DFT results

At the MACE-MPA-0 (machine-learned potential) level, HfSnS4 (Cmmm) (-1.5% biaxial strain in the (001) plane) shows a strain-induced change in total energy of 3.199 meV/atom and an average in-plane stress (σ_xx + σ_yy)/2 (tensile > 0) of -1.494 GPa.
At the PBEsol level, zirconium titanate (Cmmm) (biaxially strained by +1% in the (001) plane) shows a hole effective mass m_h* harmonically averaged over directions of 2.178 m_0, a strain-induced change in total energy of 2.273 meV/atom and an average in-plane stress (σ_xx + σ_yy)/2 (tensile > 0) of 3.446 GPa.
At the PBE level, Mg2SSe (Cm) (remark: doubtful: it includes the strain energy of another functional's geometry) shows a formation enthalpy of -1.34 eV per atom.
In the lab, unstrained ZnO (P63mc) shows a band gap of 3.2 eV (300 K). According to HSE06, ZnO (P4/mmm) (+1.2% biaxial strain in the (001) plane) (remark: doubtful: the step to a band edge, which was taken from another method's bands, may not hold here) has a computed lowest direct band-gap energy E_dir of 3.396 eV.
At the r2SCAN level, PbVGe2 (P-4m2) (on the lattice of PbSiGe2) shows a total magnetic moment per atom of 0.24 μB/atom.
At the rigid-ion Morse (force field) level, SnSiO4 (Cmmm) shows a volume of 10.1 Å3/atom.
At the r2SCAN+D3(BJ) level, antimony telluride (R-3m) (biaxially strained by -2% in the (0001) plane) shows a strain-induced change in total energy of 6.581 meV/atom and an average in-plane stress (σ_xx + σ_yy)/2 (tensile > 0) of -1.634 GPa.
According to SCAN, tin (Fm-3m) has a density of states within about 0.2 eV of the Fermi energy of 0.489 states/eV per atom, a mean Fermi velocity ⟨v_F⟩ of 16.01 10⁵ m/s, an elastic stiffness c11 of 43.64 GPa, an elastic stiffness c12 of 54.32 GPa and an elastic stiffness c44 of 10.98 GPa.
According to LDA, In2Sb2SeTe5 (Cm) has a formation enthalpy of -0.14 eV per atom.
At the HSEsol level, a 2D sheet of copper(I) iodide (uniaxial strain of -1.5% in the sheet plane, transverse to the shortest primitive vector) shows an electron affinity of 2.41 eV.
At the PBE+D3 level, Ca3Sr intermetallic (P6_3/mmc) shows a formation enthalpy of 0.02 eV per atom.
Experimentally, Te (P3121) has a highest zone-centre phonon of 142 cm⁻¹ (crystalline tellurium, Raman scattering). At the LDA level, tellurium (P3_121) (remark: without LO-TO splitting) shows a maximum zone-center phonon frequency (no LO-TO splitting) of 124 cm-1.
According to GFN1-xTB (tight binding), Ge4C (Imma) has a density of states within about 0.2 eV of the Fermi energy of 0.266 states/eV per atom.
At the PBEsol level, MgZnTe2 (magnesium zinc telluride) (P-4m2) (remark: without LO-TO splitting) shows a maximum zone-center phonon frequency (no LO-TO splitting) of 275 cm-1.
Experiment gives unstrained CuPt7 (Fm-3m) a volume of 14.77 Å³/atom (diffraction). According to PET-OMAD-S (machine-learned potential), CuPt7 (Fm-3m) (+0.5% uniaxial strain along [110]) has a volume of 14.6 Å3/atom.
According to PET-OMAD-S (machine-learned potential), Ga3N2P (P3m1) (biaxially strained by -2% in the (0001) plane) has a strain-induced change in total energy of 8.819 meV/atom and an average in-plane stress (σ_xx + σ_yy)/2 (tensile > 0) of -5.205 GPa.
At the PBE level, SnPbSe2 (tin lead selenide) (R-3m) (remark: without LO-TO splitting) shows a maximum zone-center phonon frequency (no LO-TO splitting) of 136 cm-1.
According to LDA, Hf2TiMoSi4 (hafnium titanium molybdenum silicide) (Pmmm) (4 GPa) has a density of states within about 0.2 eV of the Fermi energy of 0.629 states/eV per atom.
At the SevenNet-l3i5 (machine-learned potential) level, beta′-AgCd shows an elastic stiffness c11 of 72.03 GPa, an elastic stiffness c12 of 79.70 GPa and an elastic stiffness c44 of 22.47 GPa.
According to PBEsol, BaCaHf2O6 (P4/mmm) (remark: doubtful) has a hole effective mass m_h* harmonically averaged over directions of 1.237 m_0.
At the HSE03 level, Ca2TiMnO6 (calcium titanium manganese oxide) (P4/mmm) (remark: not the ground state) shows a total magnetic moment per atom of 0.30 μB/atom.
At the PBEsol level, a sheet of WMoSe3Te (+1.5% uniaxial strain along a shortest lattice vector, other dimensions held) shows a mean nearest-neighbour distance of 2.549 angstrom, a thickness excluding van der Waals radii of 3.526 angstrom, a smallest first-neighbour distance of molybdenum of 2.515 angstrom and a longest Mo bond length in the first coordination shell of 2.696 angstrom.
At the PBEsol level, PZT 50/50 (P4mm) shows a formation enthalpy of -2.48 eV per atom.
At the PBEsol level, Ba3HfTi2O9 (barium hafnium titanium oxide) (P4/mmm) (remark: doubtful) shows a hole effective mass m_h* harmonically averaged over directions of 1.134 m_0.
According to EAM (force field), Fe3Co3Pd2Ni4 intermetallic (Cm) (uniaxial strain ε = +1.2% along [100]) has a volume of 11.9 Å3/atom.
According to r2SCAN, ZrSiC2 (Pm) has a density of states within about 0.4 eV of the Fermi energy of 0.217 states/eV per atom.
According to PBE+SOC, B2 GaNi has a density of states within about 0.2 eV of the Fermi energy of 0.457 states/eV per atom.
According to PET-OMat-S+D3(BJ) (machine-learned potential), Sn3S5Se (Cm) (+0.75% shear strain between [100] and [010]) has a strain-induced change in total energy of 0.077 meV/atom and a shear component of the stress tensor of 0.130 GPa.
At the PET-OMat-S (machine-learned potential) level, RuSTe (Cm) shows a volume of 20.5 Å3/atom.
According to PBEsol, a sheet of InSbSe2Te (on the lattice of BiSbSe2Te) (remark: doubtful) has a valence band maximum below the vacuum level of 5.47 eV.
Experimentally, TlInS2 (R-3m) has a = 3.83, c = 22.23 Å (α-NaFeO2 type, 298 K). At the PBEsol level, thallium indium disulfide-II shows a unit-cell edge length a of 3.838 angstrom, a lattice parameter c of 21.92 angstrom, a density of 6.829 g/cm^3, a mean nearest-neighbour distance of 2.764 angstrom, a smallest first-neighbour distance of sulfur of 2.641 angstrom and a longest S bond length in the first coordination shell of 2.641 angstrom.
According to GFN1-xTB (tight binding), In5Al2N7 (C2) (+1.6% biaxial strain in the (001) plane) has a volume of 16.0 Å3/atom.